Simulation summary

According to PET-OMATPES, in a cluster expansion on structures that the potential relaxed and DFT didn't, monoclinic ReTiCa$_2$O$_6$ (P2$_1$/c) (pair: Re Ti) has a disordering temperature by a learned potential's cluster expansion of 1357 K, a temperature of full disorder by a learned potential's cluster expansion of 1383 K, a share of antisites at 1000 K by a learned potential's cluster expansion of 4.4 % and an ordering energy by a learned potential's cluster expansion of 16 meV per atom. According to r²SCAN, V2Re3Ru2Al3 (P4mm) (no spin) has a density of 11.38 g/cm³, a cohesive energy of 6.04 eV/atom and a states at Fermi level of 0.59 per eV per atom. According to r2SCAN+rVV10, Ca2FeGaO5 (Ima2) has a net magnetic moment of 0.0 μB per atom. According to PBE, hexagonal IrSn$_2$KS$_6$ (P6$_3$/mcm) (spin polarisation off) has a volume of 28 Å³ per atom. According to HSEsol, monoclinic Cd$_4$GeS$_6$ (Cc) has a theoretical band gap of 2.4 eV. Measurements on it find a band gap of 2.49 eV (single crystal, direct, photocurrent quantum yield spectra). According to r²SCAN, triclinic WCuO$_4$ has a density of 7.74 g/cm³, an energy above competing phases of 1 meV/atom and a cohesive energy of 5.67 eV/atom. As measured, it has a density of 7.5 g/cm³ (298 K). At the r2SCAN+rVV10 level, trigonal Zn$_2$ICl (P3m1) shows a net magnetic moment of 0.0 μB per atom. At the r²SCAN level, NaCoS2 (C2/c) shows a formation energy of -0.7 eV per atom. At the r2SCANh level, B2 TlCl shows a volume of 28 Å³ per atom. Experiment gives TlCl (Pm-3m) a volume of 29.68 Å³/atom (diffraction). At the r2SCANh level, alpha-Li$_3$BN$_2$ shows a formation energy of -1.0 eV per atom. Experiment gives it a formation enthalpy of -534.5 kJ/mol (high-temperature oxide melt drop solution calorimetry). At the r²SCAN level, tetragonal NbBaLiO$_4$ (I$\bar{4}$) shows a net magnetic moment of 0.0 μB per atom. At the r²SCAN level, OsAl (Pm-3m) shows a formation energy of -0.4 eV per atom. In experiments on it, the formation enthalpy is -77 kJ/mol, or -0.399 eV/atom (powder, direct synthesis calorimetry).